Li3YI6 [C2] was studied in HSE06, where its calculated minimum direct band gap equals 4.06 eV.
CsAgTeSe2 [C2/m] was studied in r2SCAN+rVV10, where its calculated minimum direct band gap equals 0.70 eV.
Within HSE06, Y<sub>7</sub>Te<sub>8</sub>I<sub>5</sub> [#1] is found to have a calculated minimum direct band gap of 1.59 eV and a calculated band gap with SOC of 1.38 eV.
ullmannite-type IrSbS was studied in HSE06, where its calculated minimum direct band gap equals 2.32 eV and its calculated band gap with SOC equals 2.07 eV.
YLa<sub>3</sub>O<sub>6</sub> [#148] was studied in HSE06, where its calculated minimum direct band gap equals 5.39 eV, its ρ equals 5.75 g/cm³ and its energy relative to the most stable decomposition products equals 1 meV atom⁻¹.
Within HSE06, Ag<sub>2</sub>BaSiS<sub>4</sub> [#121] is found to have a calculated minimum direct band gap of 2.63 eV, a calculated band gap with SOC of 2.04 eV, a ρ of 4.55 g/cm³ and an energy relative to the most stable decomposition products of -34 meV atom⁻¹. In experiments on Ag2BaSiS4 (I-42m), the smallest direct gap is 2.7 eV (powder, diffuse reflectance) and the band gap is 2.2 eV (tetragonal).
MnV<sub>2</sub>P<sub>2</sub>O<sub>8</sub> [#14] was studied in r2SCAN+U, where its calculated minimum direct band gap equals 2.46 eV.
Within HSEsol, NaCsTe [#129] is found to have a calculated minimum direct band gap of 2.93 eV, a calculated band gap with SOC of 2.55 eV, a ρ of 4.02 g/cm³ and an energy relative to the most stable decomposition products of -47 meV atom⁻¹.
Within HSE06, Al<sub>3</sub>In<sub>2</sub>Cu<sub>5</sub>O<sub>10</sub> [#12] is found to have a calculated minimum direct band gap of 2.69 eV, a calculated band gap with SOC of 2.66 eV, a ρ of 5.75 g/cm³ and an energy relative to the most stable decomposition products of 52 meV atom⁻¹.
Within HSE06, K15Sc7Ir8O30 [C2/m] is found to have a calculated minimum direct band gap of 3.40 eV, a calculated band gap with SOC of 3.36 eV, a ρ of 6.17 g/cm³ and an energy relative to the most stable decomposition products of 23 meV atom⁻¹.
AlAsO<sub>4</sub> [#13] was studied in r2SCAN+rVV10, where its calculated minimum direct band gap equals 3.50 eV.
VHgO<sub>3</sub> [#2] was studied in HSE06, where its calculated minimum direct band gap equals 3.04 eV.